1. double perovskite Ba2CoMoO6: DFT (PBE) calculated VBM–CBM gap 0.00 eV
2. SnSiO4 (F-43m): DFT (PBEsol) G_H 22.26 GPa, isotropic Young's modulus in the Voigt–Reuss–Hill (VRH) scheme 62.64 GPa, elastic stiffness c11 126.6 GPa, elastic stiffness c12 104.5 GPa, elastic stiffness c44 35.48 GPa
3. GeZrO4 (P-4m2): GW (G0W0 from PBE) calculated minimum vertical band gap 2.088 eV
4. Ta3Ge5 (P4/mmm): DFT (PBEsol) heat of formation 0.17 eV/atom
5. InGa5N6 (Cm), -2% biaxial strain in the (001) plane: GFN1-xTB (tight binding) cell volume per atom 13.3 Å^3/atom
6. MgSnGe2Sb4 (Cm), -1.5% uniaxial strain along [010]: r2SCAN meta-GGA unit-cell parameter a 11.56 Å, cell parameter along the b axis 6.142 Å, unit-cell edge length c 8.189 Å, calculated density 6.115 g/cm³, mean nearest-neighbor separation 2.863 Å, shortest bond length from Mg to its first coordination sphere 2.928 Å
7. Se (P3121), +2.4% biaxial strain in the (0001) plane: revPBE+D3(BJ) ΔE vs. the undeformed cell 3.231 meV/atom, mean in-plane stress σ_∥ (positive = tensile) 0.866 GPa
8. Cu8O2SeS (F-43m), -3% biaxial strain in the (001) plane: rev-vdW-DF2 calculated VBM–CBM gap 0.84 eV
9. NbTiSe4 (Pmn21): DFT (PBEsol) cell volume per atom 21.0 Å^3/atom
10. SiZrO4 (I-4m2), -3.6% biaxial strain in the (001) plane: DFT (PBE) (remark: without LO-TO splitting) highest-frequency Γ mode without LO–TO splitting 824 cm-1; vs experiment: unstrained SiZrO4 (zircon, tetragonal, I41/amd): highest zone-centre phonon 1008 cm⁻¹ (Raman spectroscopy)
11. Al3B4N6P (Imm2), +3% biaxial strain in the (100) plane: DFT (PBE) unit-cell parameter a 2.731 Å, cell parameter along the b axis 2.959 Å, unit-cell edge length c 31.24 Å, calculated density 3.147 g/cm³, mean nearest-neighbor separation 1.722 Å, shortest bond length from B to its first coordination sphere 1.621 Å
12. Pt3NiSi4 (P21/m): PET-OMat-S (machine-learned potential) heat of formation -0.61 eV/atom
13. GaAlN2 (P3m1), +3.6% uniaxial strain along [1-100]: SevenNet-0 (machine-learned potential) ΔE vs. the undeformed cell 11.63 meV/atom, σ_uniaxial (tensile > 0) 9.383 GPa
14. Nb2CrN3 (P-6m2): DFT (PBEsol) calculated VBM–CBM gap 0.00 eV
15. Hg6SeTe5 (Cmmm): DFT (PBEsol) electronic density of states near the Fermi level (within about 0.4 eV) 0.490 states/eV per atom
16. Ru2NiAl3 (Cmmm): DFT (PBE) (remark: doubtful: the average over energy may be far from the value at the Fermi level itself, and can even change the other way) electronic density of states near the Fermi level (within about 0.2 eV) 0.251 states/eV per atom
17. zinc-blende GaN (F-43m): BLYP (remark: without LO-TO splitting) highest-frequency Γ mode without LO–TO splitting 497 cm-1; vs experiment: highest zone-centre phonon 552 cm⁻¹
18. ZnHgS2 (R-3m): DFT-LDA heat of formation -0.38 eV/atom
19. rutile TiO2 (P42/mnm), -1.5% biaxial strain in the (001) plane: DFT (PBEsol) ΔE vs. the undeformed cell 6.053 meV/atom, mean in-plane stress σ_∥ (positive = tensile) -5.829 GPa
20. Nb2C (P-3m1), +0.75% uniaxial strain along [11-20]: DFT (PBE) cell volume per atom 14.1 Å^3/atom
21. W2MoS6 (Cm), +2.4% biaxial strain in the (001) plane: PBE+D3(BJ) (remark: doubtful) effective mass of electrons 0.66 m₀
22. tetrataenite (NiFe), +2.4% biaxial strain in the (001) plane, other dimensions held: MEAM (force field) ΔE vs. the undeformed cell 16.08 meV/atom, mean in-plane stress σ_∥ (positive = tensile) 8.728 GPa
23. NbWMo2 (P2/m), +1% biaxial strain in the (001) plane: DFT (PBE) unit-cell parameter a 2.799 Å, cell parameter along the b axis 4.553 Å, unit-cell edge length c 5.278 Å, calculated density 11.75 g/cm³, mean nearest-neighbor separation 2.751 Å, shortest bond length from Nb to its first coordination sphere 2.760 Å
24. Pb2AsVO6 (Amm2), on the lattice of Pb2SbVO6: DFT (PBEsol) mean nearest-neighbor separation 1.900 Å, average As-site bond length (6 nearest neighbors) 2.086 Å
25. B1 NaBr: r2SCAN meta-GGA cell volume per atom 26.1 Å^3/atom; vs experiment: volume 26.64 Å³/atom (diffraction)
26. MnFe (P4/mmm), +2.4% uniaxial strain along [001]: DFT (PBEsol) (remark: doubtful) mean ε_trans -0.799 %
27. SrPbZr2O6 (Pmm2): DFT (PBEsol) calculated VBM–CBM gap 3.32 eV
28. TiW2MoS8 (P3m1), +3% uniaxial strain along [11-20]: optB88-vdW cell volume per atom 18.8 Å^3/atom
29. GdGa2AlO6 (R3): HSE06 hybrid DFT calculated VBM–CBM gap 5.08 eV
30. TiVC2 (P4/mmm): DFT (PBE) calculated density 5.317 g/cm³, mean nearest-neighbor separation 2.119 Å
31. Mg2PdZn (P4/mmm), -1% uniaxial strain along [110]: DFT (PBEsol) electronic density of states near the Fermi level (within about 0.2 eV) 0.304 states/eV per atom, ΔE vs. the undeformed cell 0.757 meV/atom, σ_uniaxial (tensile > 0) -1.272 GPa
32. ZrFe6Ge6 (P6/mmm), +2.4% biaxial strain in the (11-20) plane, other dimensions held: r2SCAN meta-GGA total magnetic moment per atom 1.16 μB/atom